First-principles data

When an isolated sheet of AsClTa (uniaxially strained by +1.6% along a shortest lattice vector) is calculated with PBEsol (remark: doubtful: the cells may differ in a second way, such as a distortion that only some of them made, so their differences needn't come from the stated change), the density of states within about 0.2 eV of the Fermi energy is 0.422 states/eV per atom, the E(ε) − E(0) is -4.736 meV atom⁻¹ and the σ_2D (uniaxial, tensile positive) is -1.869 N/m. When rutile-type O₂Ta (+1% (001) biaxial strain) is calculated with r2SCAN, the density of states within about 0.2 eV of the Fermi energy is 0.340 states/eV per atom, the E(ε) − E(0) is 3.646 meV atom⁻¹ and the half-trace of the in-plane stress tensor (compression negative) is 5.354 GPa. When CrMoN₅W₃ in P3m1, No. 156 (under uniaxial strain of +1% in the [0001] direction, other dimensions fixed) is calculated with PBEsol, the density of states within about 0.2 eV of the Fermi energy is 0.640 states/eV per atom, the spin polarization ratio near the Fermi energy is 13.66 %, the E(ε) − E(0) is 2.184 meV atom⁻¹ and the applied uniaxial stress (σ > 0 for tension) is 7.796 GPa. We ran rSCAN on ReS₄W in P-6m2, No. 187 (at the lattice parameters of WReSe₄) and found that its density of states within about 0.2 eV of the Fermi energy is 0.386 states/eV per atom. When WTaGe2Si2 in P4mm is calculated with LDA, the density of states within about 0.2 eV of the Fermi energy is 0.245 states/eV per atom. We ran PW91 on face-centered cubic Ta and found that its density of states within about 0.2 eV of the Fermi energy is 1.241 states/eV per atom and its mean carrier speed at the Fermi energy is 5.512 10⁵ m/s. We ran WC on Pd₃Pt in R-3m, No. 166 and found that its density of states within about 0.2 eV of the Fermi energy is 1.958 states/eV per atom and its mean carrier speed at the Fermi energy is 3.050 10⁵ m/s. When C₂Co₃Mg₂Ni₃ in Pmmm, No. 47 is calculated with PBEsol, the density of states within about 0.2 eV of the Fermi energy is 0.631 states/eV per atom and the energy relative to the P-4m2 ordering is -7.099 meV atom⁻¹. When Fe2Co2PtNi3 in P4mm is calculated with PBE, the density of states within about 0.2 eV of the Fermi energy is 0.688 states/eV per atom, the spin polarization ratio near the Fermi energy is -51.24 % and the largest on-site spin moment is 2.913 μB. We ran PBEsol on K4CuCrS4 in I222 and found that its density of states within about 0.2 eV of the Fermi energy is 0.490 states/eV per atom, its spin polarization ratio near the Fermi energy is 100 % and its largest on-site spin moment is 2.587 μB. When ordered Zr₀.₅Ti₀.₅N in R-3m, No. 166 is calculated with PBEsol, the density of states within about 0.2 eV of the Fermi energy is 0.389 states/eV per atom and the mean carrier speed at the Fermi energy is 6.808 10⁵ m/s. We ran PBE on stannite Cu2MnSnS4 in I-42m and found that its density of states within about 0.2 eV of the Fermi energy is 0.138 states/eV per atom, its spin polarization ratio near the Fermi energy is 20.05 % and its largest on-site spin moment is 4.012 μB. In the lab, Cu2MnSnS4 (I-42m) shows an ordered moment of 4.28 μB (for Mn, at 2 K, by neutron diffraction, on a single crystal).